{"formula": "AuMnTiP", "sg": "P4/nmm", "xc": "r²SCAN+rVV10", "average volume per atom [Å³ per atom]": 15.0}
{"formula": "Au2S", "sg": "Pn-3m", "case": "no spin", "xc": "r²SCAN+rVV10", "average volume per atom [Å³ per atom]": 24.1, "experimental value": "Au2S (Pn-3m): volume = 21.09 Å³/atom (diffraction)"}
{"formula": "HfCuO3", "sg": "P63/mmc", "xc": "r²SCAN+U", "average volume per atom [Å³ per atom]": 11.1}
{"formula": "ZrGaAuO4", "sg": "C2/m", "xc": "r²SCAN+rVV10", "average volume per atom [Å³ per atom]": 14.1}
{"formula": "AgBi3", "sg": "P-1", "xc": "r²SCAN+rVV10", "average volume per atom [Å³ per atom]": 30.8}
{"formula": "ZrNiCu", "sg": "Cmcm", "case": "no spin", "xc": "r²SCAN", "average volume per atom [Å³ per atom]": 14.7}
{"formula": "Mg3Cs4F10", "sg": "Cmce", "xc": "r²SCAN", "average volume per atom [Å³ per atom]": 17.9, "experimental value": "volume = 17.97 Å³/atom (293 K, diffraction)"}
{"formula": "AlLiH4", "sg": "Pbcn", "xc": "r²SCAN", "average volume per atom [Å³ per atom]": 8.4, "experimental value": "AlLiH4 (P21/c): volume = 11.47 Å³/atom (diffraction)"}
{"formula": "V3Mg2O8", "sg": "P63mc", "xc": "r²SCAN+U", "average volume per atom [Å³ per atom]": 10.5}
{"formula": "In2SnO5", "sg": "P-1", "case": "no spin", "xc": "r²SCAN+rVV10", "average volume per atom [Å³ per atom]": 12.5}
{"formula": "CoBiYS5", "sg": "P21", "xc": "r²SCAN+rVV10", "average volume per atom [Å³ per atom]": 20.2}
{"formula": "Co3B7O13I", "sg": "R3c", "xc": "r²SCAN+U", "average volume per atom [Å³ per atom]": 9.4, "experimental value": "Co3B7O13I (F-43c): volume = 9.25 Å³/atom (diffraction)"}
{"formula": "Rh3Ir2O7", "sg": "P3", "xc": "r²SCAN", "average volume per atom [Å³ per atom]": 11.2}
{"formula": "CoBiBa2O5", "sg": "Ima2", "xc": "r²SCAN+U", "average volume per atom [Å³ per atom]": 16.8}
{"formula": "HfInAg3O5", "sg": "P-31m", "xc": "r²SCAN", "average volume per atom [Å³ per atom]": 15.0}
{"formula": "SrMnO6S", "sg": "P-1", "xc": "r²SCAN+U", "average volume per atom [Å³ per atom]": 13.2}
{"formula": "ZrSi2N4", "sg": "P-3m1", "xc": "r²SCAN", "average volume per atom [Å³ per atom]": 11.3}
{"formula": "CuBiBaF7", "sg": "Pc", "xc": "r²SCAN", "average volume per atom [Å³ per atom]": 14.3}
{"formula": "Sc3BiTe6", "sg": "P21/m", "xc": "r²SCAN+rVV10", "average volume per atom [Å³ per atom]": 31.7}
{"formula": "NbCoSr3N4", "sg": "P21/c", "xc": "r²SCAN", "average volume per atom [Å³ per atom]": 17.6}
{"formula": "MnW8Ti", "sg": "R-3m", "xc": "r²SCAN", "average volume per atom [Å³ per atom]": 15.6}
{"formula": "NiAuO5N", "sg": "Cmme", "xc": "r²SCAN+rVV10", "average volume per atom [Å³ per atom]": 12.4}
{"formula": "RhLu3O6", "sg": "R-3", "xc": "r²SCAN+rVV10", "average volume per atom [Å³ per atom]": 13.0}
{"formula": "YSi2N3", "sg": "P6322", "xc": "r²SCAN", "average volume per atom [Å³ per atom]": 12.7}
{"formula": "FeNiCuKrS4", "sg": "P21/c", "xc": "r²SCAN+rVV10", "average volume per atom [Å³ per atom]": 21.3}
{"formula": "Mo2Se5", "sg": "C2/m", "xc": "r²SCAN+rVV10", "average volume per atom [Å³ per atom]": 21.9}
{"formula": "MgCuZn3", "sg": "P-3m1", "xc": "r²SCAN", "average volume per atom [Å³ per atom]": 14.7}
{"formula": "Ti2Mg2Se5", "sg": "I4/mmm", "xc": "r²SCAN+rVV10", "average volume per atom [Å³ per atom]": 20.8}
{"formula": "TaZr4N4", "sg": "I4/m", "xc": "r²SCAN", "average volume per atom [Å³ per atom]": 12.9}
{"formula": "Cu2Ir12Ta13", "sg": "I4/mmm", "xc": "r²SCAN", "average volume per atom [Å³ per atom]": 15.6}
{"formula": "Sn3TiO5", "sg": "P-1", "xc": "r²SCAN+rVV10", "average volume per atom [Å³ per atom]": 16.4}
{"formula": "Zn2MnAlO10H6", "sg": "P31m", "xc": "r²SCAN", "average volume per atom [Å³ per atom]": 11.3}